monoclinic SnTiO₃ [P2₁/m, No. 11], -1.2% equibiaxial strain in (010); HSE06; computed band gap 3.03 eV [lab value: unstrained SnTiO3 (R-3): band gap 1.82 eV (powder, diffuse reflectance)]
orthorhombic lutetium sesquioxide [Pnma, No. 62]; B1WC; computed band gap 4.18 eV [lab value: Lu2O3 (cubic, Ia-3): band gap 5.8 eV]
monoclinic ordered CdS₀.₇₅Te₀.₂₅ [Cm, No. 8], -1.5% axial strain along [100] at fixed cross-section; HSEsol+SOC; computed band gap 1.19 eV
Na2MgSiSe4 [I-42m], on the lattice of Na2CdSiSe4; HSEsol; computed band gap 2.85 eV
monoclinic MgPb₂SnSe₄ [C2/m, No. 12]; PBEsol; computed band gap 0.23 eV
monoclinic ordered Ba₁.₅Sr₁.₅OS₂ [Cm, No. 8]; r²SCAN; computed band gap 2.69 eV
tetragonal MgInAlSe₄ [I-4, No. 82]; r2SCAN+D3(BJ)-ATM; computed band gap 2.38 eV
tetragonal GaAl₂N₃ [I-4m2, No. 119]; HSE06; computed band gap 4.49 eV [lab value: GaAl2N3 (alloy, P63mc): band gap 4.87 eV (film, optical transmittance and reflectance)]
monoclinic Sc₄SbTe₄ [C2/m, No. 12], under uniaxial strain of -3% in the [001] direction; HSE06; computed band gap 0.00 eV
MnAl2Te4 [I-42m]; LDA; computed band gap 0.63 eV
RbK2LaBr6 [R3]; vdW-DF2; computed band gap 3.48 eV
Cu2IrHg [P4/mmm], on the lattice of Cu2IrZn; HSE03; computed band gap 0.00 eV
rhombohedral PbBrI [R-3m, No. 166], 3 GPa; HISS; computed band gap 2.76 eV
monoclinic lead(II) metavanadate [C2/m, No. 12]; HSEsol; computed band gap 3.29 eV [lab value: PbV2O6 (Pnma): band gap 2.6 eV]
monoclinic anhydrous oxalic acid [P2₁/c, No. 14], 1 GPa; GW (G0W0 from HSE06); computed band gap 7.23 eV
LaRu2Si2N [I4/mmm], -1.5% uniaxial strain along [110]; HSE12s; computed band gap 0.00 eV
tetragonal ordered Mg₀.₅Hg₀.₅Te [I-42d, No. 122]; SCAN0; computed band gap 2.23 eV
PbS2 [Pnnm]; r²SCAN; computed band gap 0.79 eV
wurtz-stannite Cu₂CdSiSe₄, strained +4.5% in shear between [100] and [001]; LDA; computed band gap 0.17 eV
chalcopyrite zinc silicon diphosphide, 10 GPa; PBE0; computed band gap 2.44 eV [lab value: ZnSiP2 (chalcopyrite, I-42d) at ambient pressure: band gap 2.1 eV]
alpha-dilithium oxide; HSE06; computed band gap 6.61 eV [lab value: band gap 8.0 eV]
GeSi2 [Imma], -3% biaxial strain in the (001) plane, other dimensions held; HSE06; computed band gap 0.77 eV
orthorhombic WPt₂Cu [Pmmm, No. 47], in the unit cell of WRh₂Cu; HSE06; computed band gap 0.00 eV
tetragonal Ti₂VSi₂ [P4/mbm, No. 127], under uniaxial strain of -0.5% in the [110] direction; PBEsol; computed band gap 0.00 eV
cubic Mg₆Al₂N [Fm-3m, No. 225], in the unit cell of Mg₆Ga₂N; PBEsol; computed band gap 0.00 eV
tetragonal HfZrMoNi [P4mm, No. 99]; HSE06; computed band gap 0.00 eV
rhombohedral magnesium carbodiimide [R-3m, No. 166], strained +2.25% in shear between [11-20] and [1-100]; PBE0; computed band gap 5.89 eV
tetragonal BaMgO₂ [P4/nmm, No. 129]; SCAN0; computed band gap 5.17 eV
monoclinic SrNb₂Se₆ [C2/m, No. 12]; HSEsol; computed band gap 1.10 eV
orthorhombic Nb₂CN [Cmc2₁, No. 36]; r²SCAN; computed band gap 0.00 eV
tetragonal Hf₂CO [I4₁/amd, No. 141]; HSE06; computed band gap 0.00 eV
monoclinic La₃P₂ [C2/m, No. 12]; PBEsol; computed band gap 0.00 eV